Task: estimate the MACE-MPA-0 (machine-learned potential) result for TaK$_2$Br$_6$ (Fm$\bar{3}$m, no. 225).
Answer: longitudinal acoustic velocity (polycrystalline average) 1.903 km/s, polycrystalline transverse sound velocity 0.972 km/s and elastic-constant Debye temperature T$_D$ 99.72 K

Q: What does LDA give for zinc blende ZnPo?
A: The longitudinal acoustic velocity (polycrystalline average) is 3.053 km/s, the polycrystalline transverse sound velocity is 1.517 km/s and the elastic-constant Debye temperature T$_D$ is 161.7 K.

Q: What does SevenNet-l3i5 (machine-learned potential) give for AgNiNb$_6$ (Pm$\bar{3}$, no. 200)?
A: The longitudinal acoustic velocity (polycrystalline average) is 5.352 km/s, the polycrystalline transverse sound velocity is 2.356 km/s and the elastic-constant Debye temperature T$_D$ is 305.4 K.

Task: estimate the PET-OMat-S (machine-learned potential) result for NiPdScMg (F$\bar{4}$3m, no. 216).
Answer: longitudinal acoustic velocity (polycrystalline average) 4.884 km/s, polycrystalline transverse sound velocity 2.285 km/s and elastic-constant Debye temperature T$_D$ 303.0 K

Q: What does PET-OMAD-S (machine-learned potential) give for Zn$_2$Si (Fm$\bar{3}$m, no. 225)?
A: The longitudinal acoustic velocity (polycrystalline average) is 4.275 km/s, the polycrystalline transverse sound velocity is 1.312 km/s and the elastic-constant Debye temperature T$_D$ is 175.1 K.

Q: What does PBEsol give for Co$_2$Cr$_2$VNb$_3$ (Cmcm, no. 63)?
A: The longitudinal acoustic velocity (polycrystalline average) is 5.978 km/s, the polycrystalline transverse sound velocity is 2.637 km/s and the elastic-constant Debye temperature T$_D$ is 372.7 K.

Measurements on IrGe (Pnma) find a Debye temperature of 160 K (polycrystal, calorimetric, T^3 term of normal-state low-temperature heat capacity).
Q: What does vdW-DF2 give for IrGe (F$\bar{4}$3m, no. 216)?
A: The longitudinal acoustic velocity (polycrystalline average) is 3.523 km/s, the polycrystalline transverse sound velocity is 1.313 km/s and the elastic-constant Debye temperature T$_D$ is 155.9 K.

Task: estimate the r²SCAN result for YInRu2O7 (Imma) (remark: not the ground state).
Answer: longitudinal acoustic velocity (polycrystalline average) 7.005 km/s, polycrystalline transverse sound velocity 3.676 km/s and elastic-constant Debye temperature T$_D$ 540.4 K

Q: What does PET-OMat-S (machine-learned potential) give for InNiLi$_2$ (F$\bar{4}$3m, no. 216) (in the Li$_2$PtIn lattice)?
A: The longitudinal acoustic velocity (polycrystalline average) is 3.675 km/s, the polycrystalline transverse sound velocity is 2.086 km/s and the elastic-constant Debye temperature T$_D$ is 272.8 K.

Q: What does r²SCAN give for CoLi$_3$C$_4$ (Immm, no. 71)?
A: The longitudinal acoustic velocity (polycrystalline average) is 7.275 km/s, the polycrystalline transverse sound velocity is 4.386 km/s and the elastic-constant Debye temperature T$_D$ is 670.2 K.

Task: estimate the PBEsol result for CdNi$_2$Co (P4/mmm, no. 123).
Answer: longitudinal acoustic velocity (polycrystalline average) 5.200 km/s, polycrystalline transverse sound velocity 2.663 km/s and elastic-constant Debye temperature T$_D$ 382.8 K

Task: estimate the r²SCAN result for Cr7Ga3 (C2/m) (remark: doubtful).
Answer: longitudinal acoustic velocity (polycrystalline average) 5.299 km/s, polycrystalline transverse sound velocity 3.322 km/s and elastic-constant Debye temperature T$_D$ 451.0 K